First-principles data

r2SCAN meta-GGA run on CuGaO2 in Pna21 finished: V/N = 12 A^3/atom [lab value: volume 11.90 Å³/atom (293 K, diffraction)]
DFT-LDA run on trigonal VW2Se4Te2 in P3m1 finished: magnetization M = 0.1 μB/atom
DFT (PBEsol) run on triclinic rubidium potassium silver chloride (RbKAg2Cl6) in P-1 (remark: doubtful: two programs disagree under PBEsol) finished: V/N = 29 A^3/atom
MACE-MPA-0+D3(BJ) (machine-learned potential) run on trigonal gallium yttrium nitride (GaYN2) in P-3m1 finished: V/N = 14 A^3/atom
HSE06 hybrid DFT run on Ta3Cu in Cmmm, at 8 GPa finished: density of electronic states g(E) within roughly 0.2 eV on either side of the Fermi level = 0.642 states/eV per atom, mean magnitude of the group velocity on the Fermi surface = 4.924 10⁵ m/s
HSE06 hybrid DFT run on Co2PdSi2 in P4/mbm finished: density of electronic states g(E) within roughly 0.2 eV on either side of the Fermi level = 0.336 states/eV per atom
MACE-MPA-0 (machine-learned potential) run on tetragonal lithium zirconium cobalt silicide (LiZrCoSi) in P42/mmc finished: V/N = 14 A^3/atom
HSE06 hybrid DFT run on La4PTe2S in P2/m (remark: without LO-TO splitting) finished: highest phonon wavenumber at q = 0 (without LO–TO splitting) = 275 1/cm
DFT (PBEsol) run on monoclinic Zn2Hf2GeO8 in C2/m finished: calculated bandgap energy = 2.6 eV
DFT (PBEsol) run on Ga4N2AsSb in P-4m2 finished: formation energy = 0.0 eV per atom
SevenNet-0 (machine-learned potential) run on trigonal SnMo2S5Te in P3m1 (remark: doubtful: it includes the strain energy of another functional's geometry) finished: formation energy = -0.5 eV per atom
PBEsol+D3 run on orthorhombic Ge2H6O2S in Cmcm finished: calculated bandgap energy = 3.0 eV
PET-MAD-S 1.6+D3(BJ) (machine-learned potential) run on triclinic C18H10Cl2O2S2 in P-1, -2.4% uniaxial deformation along [100] finished: lowest zone-centre optic mode frequency (negative when imaginary) = 51.18 1/cm
r2SCAN meta-GGA run on tetragonal intermetallic Mn4Al in I4/m finished: density of electronic states g(E) within roughly 0.2 eV on either side of the Fermi level = 1.189 states/eV per atom
MACE-MPA-0 (machine-learned potential) run on orthorhombic intermetallic Ni6FeCo5 in Immm finished: lowest zone-centre optic mode frequency (negative when imaginary) = -120.1 1/cm
r2SCAN meta-GGA run on orthorhombic intermetallic LiMgCu12Al2 in Imm2, under biaxial strain of +1.6% in the (010) plane, other dimensions fixed finished: density of electronic states g(E) within roughly 0.4 eV on either side of the Fermi level = 0.259 states/eV per atom, E(ε) − E(0) = 5.595 meV per atom, mean in-plane stress (negative in compression) = 4.590 GPa
PET-MAD-S 1.6 (machine-learned potential) run on Sr4Zn3Ga in Pmm2 finished: formation energy = -0.3 eV per atom
vdW-DF-cx run on monoclinic C26H16Te2 in P2/c finished: me* = 7.52 mₑ
AM05 run on orthorhombic intermetallic Ru6In5Sn in Cmmm finished: density of electronic states g(E) within roughly 0.4 eV on either side of the Fermi level = 0.994 states/eV per atom
PET-OMat-S (machine-learned potential) run on CoNiGe2Si2 in R3m finished: V/N = 14 A^3/atom
MS-B86bl run on tetragonal SiGe in P-4m2 finished: V/N = 22 A^3/atom
rSCAN run on tetragonal sodium iron phosphide (NaFeP) in P4/nmm, P = 4.5 GPa finished: calculated bandgap energy = 0.0 eV
rVV10 run on triclinic C12H4I4O2S4 in P-1, P = 1.5 GPa finished: V/N = 16 A^3/atom [lab value: C12H4I4O2S4 (P-1) at ambient pressure: volume 17.76 Å³/atom (300 K, diffraction)]
SCAN run on Ni4PtAl5 in P4/mmm (remark: doubtful: it includes the strain energy of another functional's geometry) finished: formation energy = -0.9 eV per atom
r2SCAN meta-GGA run on orthorhombic palladium nickel boride (PdNi3B2) in Fmm2, -2% uniaxial deformation along [100] finished: unit cell dimension a = 4.303 angstrom, unit-cell edge length b = 7.239 angstrom, c = 7.182 angstrom, density = 9.029 g/cm^3, mean nearest-neighbor separation = 2.143 angstrom, minimum first-shell distance around Ni = 2.122 angstrom
MS0 run on tetragonal Hf2N2O in I4/mmm finished: V/N = 17 A^3/atom
HSE06+D3 run on β-PbO, -1.6% uniaxial deformation along [001] finished: unit cell dimension a = 6.068 angstrom, unit-cell edge length b = 5.700 angstrom, c = 4.627 angstrom, density = 9.263 g/cm^3, mean nearest-neighbor separation = 2.222 angstrom, minimum first-shell distance around Pb = 2.222 angstrom [lab value: PbO (Pbcm): a = 5.489, b = 5.891, c = 4.775 Å (diffraction, on the paper's own axes); unstrained PbO (yellow, Pbcm): density 9640 kg/m³ (298 K)]
HSE06 hybrid DFT run on orthorhombic tantalum cobalt germanide (Ta3Co4Ge4) in Immm finished: density of electronic states g(E) within roughly 0.4 eV on either side of the Fermi level = 0.321 states/eV per atom
DFT (PBEsol) run on MgMnSn in P4/nmm, no spin finished: unit cell dimension a = 4.074 angstrom, c = 6.542 angstrom, density = 6.054 g/cm^3, mean nearest-neighbor separation = 2.681 angstrom
DFT (PBEsol) run on Cd3HgS4 in Amm2, -0.75% biaxial strain in the (010) plane finished: V/N = 26 A^3/atom
r2SCAN meta-GGA run on Y5P4S in Immm finished: formation energy = -2.0 eV per atom
r2SCAN meta-GGA run on cubic SnSiC4N8 in P-43m (remark: doubtful: two programs disagree under PBEsol) finished: formation energy = 0.0 eV per atom